PET-MAD-S 1.6 (machine-learned potential) predicts that SnCu (space group P6₃/mmc, no. 194) (in the AlCu lattice) has a bulk modulus of 326 GPa.
r2SCAN gives Cu3Au-type PdCu₃ (biaxially strained by +1.6% in the (001) plane) a lowest optical phonon at the zone centre (negative if imaginary) of 138.1 cm⁻¹.
LDA predicts that NbVFe₂Sb₂ (space group P4̄m2, no. 115) has an energy of mixing from NbFeSb and VFeSb in the F-43m structure of 15.11 meV/atom.
rSCAN gives TiNiGe (space group F4̄3m, no. 216) (in the TiPtGe lattice) a mean electron effective mass of 1.07 m_e.
PBEsol predicts that Sr₃PbF₈ (space group Pm3̄m, no. 221) has a density of 5.297 g/cm³, a mean distance to the nearest neighbour of 2.505 Å, a lattice constant a of 5.799 Å, a mean distance from Pb to its 8 nearest neighbours of 2.539 Å and a mean distance from Sr to its 8 nearest neighbours of 2.502 Å.
PBEsol gives TaSi3C4 (space group P3m1) a formation energy of -0.07 eV/atom.
r2SCAN predicts that AgCd (space group Pm-3m) (+1.2% uniaxial strain along [111]) has a volume of 18.8 Å³/atom. Experimentally, unstrained AgCd (Pm-3m) has a volume of 18.46 Å³/atom (diffraction).
PET-MAD-S 1.6 (machine-learned potential) gives TaMo₂ (space group I4/mmm, no. 139) a formation energy of -0.15 eV/atom.
revPBE+D3(BJ) gives antifluorite rubidium sulfide (space group Fm3̄m, no. 225) (at 8 GPa) a volume of 30.1 Å³/atom. Experiment gives Rb2S (Fm-3m) at ambient pressure a volume of 37.31 Å³/atom (diffraction).
MACE-MPA-0 (machine-learned potential) predicts that alpha-tin ((001) biaxial strain, ε∥ = +3%, ε⊥ = 0) has an energy relative to the unstrained cell of 14.61 meV/atom and a mean in-plane stress, positive in tension of 2.026 GPa.
PBEsol predicts that Ag₂In₃ (space group P3̄m1, no. 164) (in the Pd₂In₃ lattice) has a calculated band gap of 0.00 eV.
PBEsol predicts that magnesium oxide (at 4.5 GPa) has a calculated smallest direct gap of 4.898 eV. As measured, MgO (Fm-3m) at ambient pressure has a band gap of 7.8 eV.